DFT results

r2SCAN+SOC gives orthorhombic GaZn3Zr2 in Pmm2 a density of states within about 0.2 eV of the Fermi energy of 0.463 states/eV per atom. HSE06 gives triclinic SnMnF6 in P-1 (remark: not the ground state) a V/N of 16 Å^3/atom. In the lab, SnMnF6 (R-3) shows a volume of 14.93 Å³/atom (diffraction). GGA-PBEsol gives tetragonal GaPd6Y in P4/mmm an elastic modulus C33 of 203.5 GPa, an elastic modulus C44 of 81.99 GPa, a Poisson's ratio (Hill) of 0.356, a speed of sound (longitudinal, polycrystalline) of 4.678 km/s, a polycrystalline shear wave velocity of 2.212 km/s and a Debye temperature (elastic) of 296.8 K. PBEsol on HSE06 bands+SOC gives rhombohedral ordered AlP0.5Sb0.5 in R3m (-1.2% (0001) biaxial strain) a μ_n (directional avg., T = 300 K) of 370.3 cm²/Vs and an average electron mobility in the strained plane at 300 K of 360.3 cm²/Vs.